| crystal | space group | case | functional | mean atomic volume [A^3/atom] | measured |
|---|---|---|---|---|---|
| SiSSe | Pm | - | MACE-MPA-0+D3(BJ) (machine-learned potential) | 23 | - |
| CdPbCu₄O₆ | Pmm2 | - | PBEsol | 13 | - |
| CoRu2Cu | P4/mmm | - | SevenNet-0 (machine-learned potential) | 13 | - |
| Y2MnPt4As3 | P-4m2 | - | PBEsol | 18 | - |
| BeTe | F-43m | +1.2% uniaxial strain along [110] | GFN1-xTB (tight binding) | 22 | - |
| Nb6AlPb | Pm-3 | - | PET-OMAD-S (machine-learned potential) | 18 | - |
| VC | P6₃/mmc | starting from the NiAs-type structure | vdW-DF | 10 | VC (Fm-3m): volume 9.14 Å³/atom (diffraction) |
| Al5Ga3As8 | Pmm2 | - | PBEsol | 23 | - |